Computed values

Formula, Symmetry, System, Functional, Volume [Å³ per atom], expt.
monoclinic CuNi2O3, "C2/m, no. 12", -0.8% uniaxial strain along [001], PBEsol, 9, -
ilmenite-type MgSnO3, R-3, at 2.5 GPa, LDA, 11, -
Ge2Sb2Se5, Cm, +1.6% biaxial strain in the (010) plane, MACE-MPA-0 (machine-learned potential), 29, -
CaF2-type PtIn2, -, -, revPBE, 23, volume 21.37 Å³/atom (diffraction)
cubic Mg4ReN4, "P-43m, no. 215", -, PET-OMat-S (machine-learned potential), 13, -
YRu2Si2, I4/mmm, -, r2SCAN, 17, -
ferroelectric LiNbO3, "R3c, no. 161", -, AM05, 11, volume 10.62 Å³/atom (diffraction)
orthorhombic CsO3Cl, "Pnma, no. 62", +1.2% biaxial strain in the (001) plane, PBEsol, 22, "unstrained CsO3Cl (R3m): volume 19.67 Å³/atom (298 K, diffraction)"
half-Heusler TiPtGe, "F-43m, no. 216", +0.8% uniaxial strain along [001], PET-OMAD-S (machine-learned potential), 17, -
monoclinic ordered W0.25Mo0.75O3, "Pm, no. 6", -2.4% uniaxial strain along [100], rev-vdW-DF2, 13, -
rhombohedral HgZn4S3Se2, "R3m, no. 160", -, PBE, 23, -
orthorhombic CuF2, "Pbca, no. 61", +0.5% uniaxial strain along [100], rVV10, 11, unstrained CuF2 (P21/c): volume 11.45 Å³/atom (diffraction)
Au4Pd5Sn3, P3m1, -, PBEsol, 17, -
CdHg2ZnS4, Amm2, +1.5% biaxial strain in the (100) plane, PET-OMAD-S+D3(BJ) (machine-learned potential), 23, -
tetragonal MnFe2Ni3, "P4/mmm, no. 123", -0.5% biaxial strain in the (001) plane, MACE-MPA-0 (machine-learned potential), 11, -
orthorhombic W2Mo, "Cmme, no. 67", +2.4% biaxial strain in the (001) plane, r2SCAN, 16, -
orthorhombic ordered Zr0.5Ti0.5Ge, "Pmmn, no. 59", -, optB88-vdW, 18, -
B1 ZrC, -, +4.5% uniaxial strain along [001], LDA, 13, "unstrained ZrC (Fm-3m): volume 12.98 Å³/atom (298 K, diffraction)"
trigonal Zr2TiO6, "P-3m1, no. 164", -, PBE, 11, -
CoNiAl2, Cmcm, -1% biaxial strain in the (001) plane, EAM (force field), 13, -
orthorhombic ordered Sn0.1Ge0.9, "Imm2, no. 44", +0.8% uniaxial strain along [001], PET-MAD-S 1.6 (machine-learned potential), 24, -
Ta, Im-3m, at 4 GPa, PBE, 18, Ta (Im-3m) at ambient pressure: volume 18.06 Å³/atom (diffraction)
monoclinic GeSiN2O, "P21, no. 4", +1.5% biaxial strain in the (100) plane, PBE, 13, -
chalcopyrite CuInSe2, I-42d, -, r2SCAN, 25, "volume 24.30 Å³/atom (293 K, diffraction)"